Computed values

Formula	Symmetry	System	Theory	Remark	Result	observed
β-InSe	P63/mmc	Ir substituting for Se, 1 in 16	HSE06+D3(BJ)	-	calculated widest gap near the Fermi level 0.739 eV; calculated gap between filled and empty levels 0.040 eV; largest spin moment on one atom 0.197 μB	undoped InSe (P63/mmc): band gap 1.34 eV (12 K, photoluminescence)
Zr₃SiO₈	I4̄2m	F replacing O (FO) (4-fold site), on 1 of 32 sublattice sites	HSE06	-	calculated widest gap near the Fermi level 4.636 eV; calculated gap between filled and empty levels 0.901 eV; net spin moment of the cell 1 μB; largest spin moment on one atom 0.473 μB	-
Cd₂GeAs₄	Pnma	-	HSE06	-	calculated widest gap near the Fermi level 0.684 eV; calculated gap between filled and empty levels 0.684 eV	-
copper(I) tetracyanoborate	P4̄3m	Hf replacing Cu (HfCu), on 1 of 4 sublattice sites	PBE0	-	calculated widest gap near the Fermi level 2.708 eV; calculated gap between filled and empty levels 0.000 eV; net spin moment of the cell 1 μB; largest spin moment on one atom 0.263 μB	-
delafossite CuAlO2	R-3m	Cr substituting for Al, 1 in 16	HSE06	-	calculated widest gap near the Fermi level 3.480 eV; calculated gap between filled and empty levels 3.480 eV; net spin moment of the cell 3 μB; largest spin moment on one atom 2.606 μB	-
AgZnGaSe₃	Cm	-	r2SCANh	-	calculated widest gap near the Fermi level 1.155 eV; calculated gap between filled and empty levels 1.155 eV	-
GaAl₆As₇	I4̄m2	neutral missing As atom (VAs) (site 4 of 4), supercell of 28 atoms	HSE06	-	calculated widest gap near the Fermi level 0.816 eV; calculated gap between filled and empty levels 0.000 eV	-
Cd2OSe	I-42d	Ag substituting for Cd, 1 in 16	sX-LDA	-	calculated widest gap near the Fermi level 0.518 eV; calculated gap between filled and empty levels 0.518 eV; net spin moment of the cell 1 μB; largest spin moment on one atom 0.265 μB	-
WMoAs₂Br₂	P3m1	neutral Mo-on-W antisite defect (MoW), supercell of 24 atoms	GW (G₀W₀@PBEsol)	-	calculated widest gap near the Fermi level 0.818 eV; calculated gap between filled and empty levels 0.818 eV	-
zinc selenide	-	Cd replacing Zn (CdZn), on 1 of 27 sublattice sites	DD-r2SCANH	-	calculated widest gap near the Fermi level 2.840 eV; calculated gap between filled and empty levels 2.840 eV	undoped ZnSe (cubic, F-43m): band gap 2.8 eV
Ca₂BiTaO₆	R3̄	neutral missing O atom (VO), supercell of 30 atoms	r²SCAN	doubtful: the cells may differ in a second way, such as a distortion that only some of them made, so their differences needn't come from the stated change	calculated widest gap near the Fermi level 1.508 eV; calculated gap between filled and empty levels 1.358 eV	-
Na₂AcSbTe₄	P2/m	-	r2SCAN+D3(BJ)-ATM	-	calculated widest gap near the Fermi level 1.073 eV; calculated gap between filled and empty levels 1.073 eV	-
Cd₃SeTe₂	P4̄m2	P replacing Te (PTe) (site 2 of 3), on 1 of 8 sublattice sites	mBEEF	-	calculated widest gap near the Fermi level 0.994 eV; calculated gap between filled and empty levels 0.000 eV	-
demicheleite-(Cl) (bismuth sulfochloride)	-	Mg replacing Bi (MgBi), 25% Mg-doped	r2SCAN+rVV10	-	calculated widest gap near the Fermi level 1.397 eV; calculated gap between filled and empty levels 0.210 eV	undoped BiSCl (Pnma): band gap 1.89 eV (experimental value quoted from Springer Materials)
Al₅P₂AsSb₂	Imm2	neutral As-on-Sb antisite defect (AsSb), supercell of 70 atoms	optB86b-vdW	-	calculated widest gap near the Fermi level 0.807 eV; calculated gap between filled and empty levels 0.807 eV	-
Hf₃TiS₄Se₄	P3̄m1	-	HSE06+D3(BJ)	-	calculated widest gap near the Fermi level 0.453 eV; calculated gap between filled and empty levels 0.453 eV	-
W₂MoSe₂Te₄	P6̄m2	neutral Mo-on-W antisite defect (MoW), supercell of 36 atoms	rVV10	-	calculated widest gap near the Fermi level 0.226 eV; calculated gap between filled and empty levels 0.226 eV	-
NaHgSe	C2/m	-	r²SCAN	-	calculated widest gap near the Fermi level 1.677 eV; calculated gap between filled and empty levels 1.677 eV	-
Ba₂WO₅	Pnma	-	M05-2X	-	calculated widest gap near the Fermi level 7.598 eV; calculated gap between filled and empty levels 7.598 eV	band gap 3.9 eV (powder, UV-vis diffuse reflectance)
4H-silicon carbide	P6₃mc	Be replacing Si (BeSi) (site 1 of 2), on 1 of 36 sublattice sites	SOGGA	-	calculated widest gap near the Fermi level 1.849 eV; calculated gap between filled and empty levels 0.000 eV	undoped SiC (4H, P63mc): band gap 3.3 eV
Hf₂Pt₂S₃Se₅	P3m1	-	HSE06+D3(BJ)	-	calculated widest gap near the Fermi level 0.303 eV; calculated gap between filled and empty levels 0.303 eV	-
GaAl5P4As2	P3m1	In substituting for Ga, 1 in 4	HSEsol	-	calculated widest gap near the Fermi level 1.589 eV; calculated gap between filled and empty levels 1.589 eV	-
YTl₂InBr₆	R3	-	HSE06	-	calculated widest gap near the Fermi level 3.727 eV; calculated gap between filled and empty levels 3.727 eV	-
HfZr2SnSe8	P-3m1	-	HSE06+D3(BJ)	-	calculated widest gap near the Fermi level 0.664 eV; calculated gap between filled and empty levels 0.664 eV	-